DFT results

HSE12 run on NbPdSi in Pnma, +2% biaxial strain in the (001) plane finished: volume = 15.2 Å³ per atom
HSE06+D3 run on C14H18Ag2Cl4N2 in C2/m, -1.5% biaxial strain in the (001) plane finished: volume = 11.3 Å³ per atom
HSE06 hybrid DFT run on K2UBr6 in Fm-3m finished: volume = 37.4 Å³ per atom
GGA-PBEsol run on Ba4Pd2Au in R-3m finished: volume = 31.8 Å³ per atom
GGA-PBEsol run on ordered SnS0.25Se0.75 in P4/mmm finished: volume = 25.7 Å³ per atom
GGA-PBEsol run on Sc5Sb4Se in I4/m finished: volume = 23.5 Å³ per atom
PET-MAD-S 1.6 (machine-learned potential) run on HfZnBi in I4/mmm finished: volume = 22.3 Å³ per atom
HSE06+D3 run on carbon dioxide in P4_2/mnm (remark: doubtful: two programs disagree under rVV10) finished: volume = 15.1 Å³ per atom [expt.: CO2 (Pa-3): volume 14.82 Å³/atom (150 K, diffraction)]
PET-OMAD-S (machine-learned potential) run on LiRhSe2 in P-3m1 finished: volume = 17.5 Å³ per atom
r2SCAN meta-GGA run on Rh7Ag in Fm-3m, +2.4% biaxial strain in the (001) plane finished: volume = 14.4 Å³ per atom
MACE-MPA-0 (machine-learned potential) run on AgCu3Au3In in P-6m2 finished: volume = 16.5 Å³ per atom
HISS run on Mg2CdY3Cu3 in Amm2, -2.25% biaxial strain in the (001) plane finished: volume = 21.1 Å³ per atom